Calculated properties

crystal	space group	theory	volume [Å^3/atom]	observed
Y3Ti5N8	R-3m, rhombohedral	r2SCAN meta-GGA	11.2	-
ZnN2H4Te	P2_1, monoclinic	r²SCAN+rVV10	12.8	volume 13.15 Å³/atom (293 K, diffraction)
Ba3Sb2O8	R-3m	r2SCAN meta-GGA	17.6	-
LaNiZn	Pnma, orthorhombic	r2SCAN meta-GGA	19.4	-
CaNi3Zn2	Cmmm	r2SCAN meta-GGA	14.5	-
ScV3O9	P2_1, monoclinic	r²SCAN+rVV10	10.2	-
yttrium iron garnet (Y3Fe5O12)	-	r²SCAN+U	11.9	volume 11.84 Å³/atom (diffraction)
rutile hafnium(IV) oxide	P4_2/mnm, tetragonal	r2SCAN meta-GGA	12.6	HfO2 (P21/c): volume 11.53 Å³/atom (diffraction)
Zn3Al2Se6	C2, monoclinic	r²SCAN+rVV10	23.3	-
Ba3H5I	P-6m2, hexagonal	r²SCAN+rVV10	21.0	-
Cu16InB15Se32	I-4	r²SCANh	17.3	-
Ge3Si	P-4m2	r2SCAN meta-GGA	22.0	-